Calculations on Sr$_{2}$HgSn (space group #225) with PET-OMAD-S (machine-learned potential) yield a volume of 31.2 Å³ per atom.
With PBEsol, we obtain for Hf$_{3}$Nb$_{3}$N$_{4}$O$_{6}$ (space group #38) a volume of 13.2 Å³ per atom.
Calculations on TiTaRe$_{3}$ (space group #42) with r2SCAN yield a volume of 15.5 Å³ per atom.
With PET-OMAD-S (machine-learned potential), we obtain for Zr$_{2}$WNb$_{2}$C$_{5}$ (space group #166) a volume of 11.4 Å³ per atom.
Experiment gives In2Si2O7 (C2/m) a volume of 11.89 Å³/atom (300 K, diffraction). Calculations on pyrochlore indium disilicate with HSE06 yield a volume of 9.5 Å³ per atom.
Experimentally, Y2TeO6 (P212121) has a volume of 13.08 Å³/atom (293 K, diffraction). Calculations on Y$_{2}$TeO$_{6}$ (space group #121) with PBEsol yield a volume of 14.1 Å³ per atom.
Calculations on GeHgS$_{2}$ (space group #156) with SCAN yield a volume of 23.8 Å³ per atom.
In the lab, C4H4FN3O (P21/c) at ambient pressure shows a volume of 9.46 Å³/atom (150 K, diffraction). Calculations on C$_{4}$H$_{4}$FN$_{3}$O (space group #14) (at p = 4 GPa) with r2SCAN+D3(BJ) yield a volume of 7.8 Å³ per atom.
With PET-OMat-S (machine-learned potential), we obtain for NiCu2 (space group Cmmm) a volume of 11.4 Å³ per atom.
Calculations on SrCaIrPtSn$_{4}$ (space group #38) with PET-OMat-S (machine-learned potential) yield a volume of 24.3 Å³ per atom.
Calculations on ScRu$_{2}$GeSi (space group #107) with SevenNet-0 (machine-learned potential) yield a volume of 16.7 Å³ per atom.
As measured, SiS2 (I-42d) has a volume of 21.34 Å³/atom (diffraction). Calculations on CdI2-type SiS2 (space group P-3m1) with r2SCAN+D3(BJ) yield a volume of 18.0 Å³ per atom.